Formula  Space group  System  Method  Remark  Mean atomic volume [Å³ per atom]  observed
LiF2H  R-3m  -  PBEsol  -  8.5  -
ZnSiPSb  Cc  -  PBEsol  -  22.5  -
PbZnCdO4  P2/m  -  MACE-MPA-0 (machine-learned potential)  -  13.4  -
KSrSb  P63/mmc  -  SCAN+rVV10  -  34.8  -
Be4CsAs2P  C2/m  -  HSE06  -  17.8  -
ReMo2Te6  C2/m  -  r2SCAN+rVV10  -  25.9  -
Ca2V3O8  C2/m  +1.5% biaxial strain in the (001) plane  r2SCAN  -  12.0  -
CaRb2Se2O8  R-3m  -  PBEsol  -  15.5  -
MgLiSeH  R-3m  -  HSE06  -  18.3  -
Ba3Sb2P4  C2/c  -  r2SCAN  -  32.3  -
ZnAuAgGeTe4  I-4  -  r2SCAN  -  30.3  -
ZnIn4P4Se  R3m  -  r2SCAN  -  25.2  -
C4H5BrClN3  P-1  pressure: 0.5 GPa  HSE06+D3(BJ)  -  11.5  C4H5BrClN3 (P-1) at ambient pressure: volume = 11.97 Å³/atom (158 K, diffraction)
ZnCa3O  Pm-3m  biaxially strained by -1% in the (110) plane  PBEsol  -  21.3  -
Fe7Mn3PdNi3  P4mm  -  r2SCAN  doubtful  12.5  -
C12H10N2Te2  P1  -  r2SCAN+D3(BJ)  doubtful: the cell isn't fully relaxed  11.7  -